First-principles data

formula	symmetry	case	method	remark	result	experimental value
CoPdGe2	P21	-	DFT-PBEsol	-	volume 13.8 Å³/atom	-
SrCa2F6	I4/mmm, tetragonal	-	HSEsol	-	calculated widest gap near the Fermi level 9.023 eV; calculated gap between filled and empty levels 9.023 eV	-
InGaAl2O6	Cm	-	DFT-PBEsol	-	density 5.128 g/cm³; mean distance to the nearest neighbour 1.851 Å; lattice constant a 12.35 Å; lattice constant b 3.074 Å; lattice constant c 5.857 Å; β of the conventional cell 102.9 °	-
WSSe	R3m, rhombohedral	free-standing 2D crystal, 4 layers	PBE+D3(BJ)	-	mean distance to the nearest neighbour 2.454 Å; height between the outermost atoms 21.96 Å; mean spacing of the layers 6.231 Å	-
Sr2ZrTiO6	I4/m	(100) surface, 11.4 Å film	DFT-PBE	-	mean distance to the nearest neighbour 2.059 Å; distance between the film's outermost nuclei 10.53 Å; shortest distance between two atoms 1.778 Å	-
Na2CuF4	P21/c	-	vdW-DF-C09	-	volume 12.2 Å³/atom	volume = 12.26 Å³/atom (diffraction)
Cd3SSe2(100) slab	Imm2, orthorhombic	8.6 Å film	DFT-r2SCAN	-	mean distance to the nearest neighbour 2.539 Å; distance between the film's outermost nuclei 6.932 Å; shortest distance between two atoms 2.478 Å	-
Ca3Sr	Pm-3m	(111) surface, 9.7 Å film	DFT-r2SCAN	-	work function 2.93 eV	-
CrOCl (chromium(III) oxychloride)	-	free-standing 2D crystal	PBE+U	-	largest spin moment on one atom 2.994 μB	-
Sn4Ge3(001) slab	C2/m, monoclinic	18.4 Å film	DFT-PBE	doubtful: it includes the strain energy of another functional's geometry	surface energy 0.26 J/m2	-
CdO	F-43m	(110) surface, 5.4 Å film	DFT-PBEsol	-	mean distance to the nearest neighbour 2.114 Å; distance between the film's outermost nuclei 3.622 Å; shortest distance between two atoms 2.079 Å	-
Rh2O3(II)-type indium(III) oxide(010) slab	-	11.0 Å film	MACE-MPA-0 (machine-learned potential)	-	surface energy 1.29 J/m2	-
TiPtSe2Te2	-	Sb at the Te position (next to 3 Ti) in a sheet, 1 in 8	DFT-r2SCAN	-	density of states within about 0.4 eV of the Fermi level 0.292 states/eV per atom	-
YSeH	P-6m2, hexagonal	neutral missing Y atom, 24-atom cell	DFT-PBEsol	-	mean outward shift of the defect site's first shell of neighbours 0.055 Å; largest shift of a host atom 0.055 Å	-
diamond cubic silicon(001) slab	Fd-3m, cubic	4.1 Å film, hydrogen-capped	DFT-r2SCAN	-	electron affinity 3.34 eV	-
body-centered cubic potassium(110) slab	-	7.5 Å film	WC	doubtful: it includes the strain energy of another functional's geometry	surface energy 0.11 J/m2	K (bcc, Im-3m): mean surface energy = 0.149 J/m²
Fe3Cu	Pm-3m, cubic	-	EAM (force field)	-	bulk modulus 111 GPa	-
ordered Ge0.5Si0.5O2(100) slab	Pmn2_1, orthorhombic	8.4 Å film	rev-vdW-DF2	-	calculated smallest direct gap 1.162 eV	-
BaAu5	P6/mmm	Ca substituting for Ba, 1 in 6	DFT-r2SCAN	-	substitution energy 0.40 eV	-
orthorhombic magnesium germanium nitride(100) slab	Pna2_1, orthorhombic	5.5 Å film	DFT-PBEsol	-	mean distance to the nearest neighbour 1.827 Å; distance between the film's outermost nuclei 3.755 Å; shortest distance between two atoms 1.766 Å	-
CrRuCuIn(110) slab	P4mm, tetragonal	4.5 Å film	DFT-PBEsol	not the ground state; doubtful: the cells may differ in a second way, such as a distortion that only some of them made, so their differences needn't come from the stated change	mean distance to the nearest neighbour 2.448 Å; distance between the film's outermost nuclei 3.050 Å; shortest distance between two atoms 2.254 Å	-
AlGa2BN4	Amm2, orthorhombic	-	DFT-PBEsol	doubtful: the cell and its end members may not have kept one structure	energy of mixing from AlB3N4 and AlGa3N4 in the Amm2 structure 131.5 meV/atom	-
ZrGe2Si3N8	C2/m	-	MACE-MPA-0 (machine-learned potential)	-	shear modulus (Hill average) 135.6 GPa; Young's modulus (Hill average) 337.6 GPa; highest zone-centre vibration of the computed cell 840.8 cm⁻¹; Poisson's ratio (Hill average) 0.245; longitudinal speed of sound in a polycrystal 8.862 km/s; transverse speed of sound in a polycrystal 5.150 km/s	-
Sn3PbS4	Pm-3m, cubic	-	SevenNet-l3i5 (machine-learned potential)	doubtful: the cell and its end members may not have kept one structure	energy of mixing from PbS and SnS in the Fm-3m structure 4.398 meV/atom	-
ZrPtSi2	Pmc21	(010) surface, 13.9 Å film	DFT-PBE	-	density of states within about 0.2 eV of the Fermi level 0.656 states/eV per atom	-
ordered Sn0.5Si0.5O2	P2, monoclinic	-	SevenNet-0+D3(BJ) (machine-learned potential)	-	volume 14.8 Å³/atom	-
CuInW2O8	C2/c, monoclinic	-	DFT-PBEsol	-	hole mass (harmonic mean over directions) 1.510 m_e	-
TlGaSeTe	Fmmm, orthorhombic	-	DFT-PBEsol	-	volume 27.6 Å³/atom	-
ordered Sn0.5Ge1.5Pb	I-4m2, tetragonal	neutral missing Pb atom, 30-atom cell, from the pure elements	DFT (LDA)	doubtful: it includes the strain energy of another functional's geometry	formation energy 1.76 eV	-
MoW2S6	Cm, monoclinic	-	SCAN	-	hole mass (harmonic mean over directions) 0.803 m_e	-
ordered Hf0.5Ti0.5O2	I-4m2, tetragonal	-	DFT-PBE	-	calculated widest gap near the Fermi level 2.240 eV; calculated gap between filled and empty levels 2.240 eV	Hf0.5Ti0.5O2 (orthorhombic, Pbcn): optical gap = 3.42 eV (nanostructure, nanocrystalline sputtered film, allowed indirect transition, optical transmission)
Zn3STe2(010) slab	Cm, monoclinic	6.3 Å film	DFT-PBE	-	calculated smallest direct gap 1.604 eV	-